Zn3SSeTe (space group P3m1, trigonal) was studied in Stillinger-Weber (force field), where its atomic volume equals 23.8 Å³ per atom. Within PBE, ZnGeNAs (space group P3m1) (at 2.5 GPa) is found to have an atomic volume of 16.8 Å³ per atom. Within PBEsol, ordered Hf0.75Zr0.25N (space group C2/m, monoclinic) (-2% axial strain in the [001] direction) is found to have an a-axis length of 10.63 Å, a b lattice parameter of 3.198 Å, a unit-cell edge length c of 5.410 Å, a ρ of 12.49 g cm⁻³, an average nearest-neighbor distance ⟨d_NN⟩ of 2.228 Å and a smallest first-neighbour distance of hafnium of 2.216 Å. Within PBEsol, a sheet of NbS2 (+3% biaxial strain in its plane) is found to have a total DOS at the Fermi energy of 1.020 states/eV per atom, an elastic strain energy of 24.59 meV/atom and an average in-plane stress σ_2D (+ tensile, − compressive) of 4.054 N/m. Cs4HfTiCl12 (space group R-3m, rhombohedral) was studied in PBEsol (remark: doubtful), where its effective mass of electrons equals 4.21 m₀. Within Stillinger-Weber (force field), CdHg4S4Te (space group R3m, rhombohedral) is found to have an atomic volume of 26.5 Å³ per atom. Sr2PbNbO6 (space group P4/mmm) was studied in MACE-MPA-0 (machine-learned potential) (remark: without LO-TO splitting), where its highest Γ-point phonon frequency equals 663 cm-1. ordered CdTe0.25S0.75 (space group P-43m, cubic) (+2.4% axial strain in the [111] direction) was studied in LDA, where its minimum optical phonon frequency ω_min at the Γ point (imaginary modes negative) equals 45.59 cm-1. Mg2PtPd (space group Fm-3m, cubic) (-1% axial strain in the [111] direction) was studied in EAM (force field), where its atomic volume equals 17.7 Å³ per atom. Within PBEsol, Sc2GeSiO7 (space group Cm, monoclinic) ((001) biaxial strain, ε = +1.5%) is found to have an elastic strain energy of 2.887 meV/atom and an avg. in-plane stress (+ = tension) of 2.801 GPa. Ga3AlN4 (space group Cm) (Cm order with 29% unlike pairs) was studied in GFN1-xTB (tight binding), where its atomic volume equals 12.8 Å³ per atom. Within PBEsol, YIn3O6 (space group R3, rhombohedral) (remark: doubtful) is found to have a hole effective mass m_h* harmonically averaged over directions of 3.464 m₀. TiHfCN (space group R-3m, rhombohedral) was studied in WC, where its theoretical E_gap equals 0.00 eV. La4Ti2VO12 (space group P-1, triclinic) was studied in PBE+U, where its formation enthalpy equals -3.62 eV atom⁻¹. Within PET-MAD-S 1.6 (machine-learned potential), rock-salt ScBi (space group Fm-3m, cubic) (ε = +1% along [111], all other strain components zero) is found to have an elastic strain energy of 0.489 meV/atom and an axial stress under uniaxial loading (tensile positive) of 0.654 GPa. Within PBE, Zr2CN (space group C2/m, monoclinic) ((001) biaxial strain, ε = +2.4%) is found to have an atomic volume of 13.1 Å³ per atom. Within PBEsol, ScAlO3 (space group R32, rhombohedral) ((11-20) biaxial strain, ε = -1.5%) is found to have an atomic volume of 9.9 Å³ per atom. As measured, unstrained ScAlO3 (Pnma) has a volume of 9.30 Å³/atom (283 K, diffraction). La6HgInC2 (space group P4/mmm, tetragonal) was studied in SevenNet-0 (machine-learned potential), where its VRH shear modulus G equals 19.96 GPa, its E_VRH equals 53.84 GPa, its elastic stiffness coefficient c11 equals 97.34 GPa, its elastic stiffness coefficient c12 equals 40.33 GPa, its elastic stiffness coefficient c13 equals 40.46 GPa and its elastic stiffness coefficient c33 equals 97.62 GPa. Sr2BiNbO6 (space group Pmm2, orthorhombic) (under 8 GPa pressure) was studied in PBE, where its hole effective mass m_h* harmonically averaged over directions equals 0.445 m₀. Pb2HgCl6 (space group I4/mmm, tetragonal) was studied in PBEsol, where its ρ equals 5.715 g cm⁻³, its average nearest-neighbor distance ⟨d_NN⟩ equals 2.718 Å, its a-axis length equals 5.345 Å, its unit-cell edge length c equals 16.84 Å and its mean distance between the Cl site and its first-shell neighbors equals 2.971 Å. Within r2SCAN, CdZn4SeTe4 (space group R-3m) is found to have an a-axis length of 4.013 Å, a unit-cell edge length c of 50.36 Å, a ρ of 6.832 g cm⁻³ and an average nearest-neighbor distance ⟨d_NN⟩ of 2.828 Å. Within r2SCAN, Ru2RhCo (space group Pmm2) (+1% biaxial strain in the (001) plane) is found to have a density of states within about 0.4 eV of the Fermi energy of 1.042 states/eV per atom and a largest local spin magnetic moment μ_spin of 1.848 Bohr magnetons. rhombohedral GeSe ((0001) biaxial strain, ε = -1%) was studied in PET-MAD-S 1.6 (machine-learned potential) (remark: doubtful: it relaxed to a cell whose proportions differ from the given one's by over 8%), where its atomic volume equals 23.7 Å³ per atom. In experiments on unstrained GeSe (Pnma), the volume is 22.91 Å³/atom (diffraction). HfPdNi2Ge2 (space group P4mm) was studied in SevenNet-l3i5 (machine-learned potential), where its formation enthalpy equals -0.56 eV atom⁻¹. Within r2SCAN, Ni4Si3Ge (space group Pm) (-3.6% biaxial strain in the (010) plane) is found to have a density of states within about 0.2 eV of the Fermi energy of 0.245 states/eV per atom and an avg. in-plane stress (+ = tension) of -6.720 GPa. Within rev-vdW-DF2, 2H-WS2 is found to have an atomic volume of 18.0 Å³ per atom. Measurements on it find a volume of 17.68 Å³/atom (diffraction). Within SevenNet-0 (machine-learned potential), Co3Fe2Ni5 (space group P4/mmm, tetragonal) is found to have an elastic stiffness coefficient c11 of 127.4 GPa, an elastic stiffness coefficient c12 of 180.5 GPa, an elastic stiffness coefficient c13 of 148.9 GPa, an elastic stiffness coefficient c33 of 207.4 GPa and an elastic stiffness coefficient c44 of 107.9 GPa. As2Sb2SeTe5 (space group Pm, monoclinic) was studied in PBE, where its atomic volume equals 31.1 Å³ per atom. tetragonal perovskite BaTiO3 ((100) biaxial strain, ε = +1.5%) was studied in PBE, where its theoretical direct band gap equals 2.314 eV. Experiment gives unstrained BaTiO3 (P4mm) a smallest direct gap of 3.05 eV (298 K, optical absorption). K3NbO8 (space group I-42m, tetragonal) ((110) biaxial strain, ε = -1%) was studied in PBEsol, where its elastic strain energy equals 0.763 meV/atom and its avg. in-plane stress (+ = tension) equals -0.563 GPa. Nb4CrN5 (space group I4/mmm) was studied in PBEsol (remark: not the ground state), where its ρ equals 8.046 g cm⁻³, its average nearest-neighbor distance ⟨d_NN⟩ equals 2.121 Å, its a-axis length equals 3.050 Å, its unit-cell edge length c equals 21.90 Å and its average nearest-neighbor distance at the 6-coordinate Cr site equals 2.108 Å. HfZrTiN3 (space group Imm2, orthorhombic) ((001) biaxial strain, ε = -0.8%) was studied in PET-MAD-S 1.6 (machine-learned potential), where its elastic strain energy equals 2.021 meV/atom and its avg. in-plane stress (+ = tension) equals -3.646 GPa.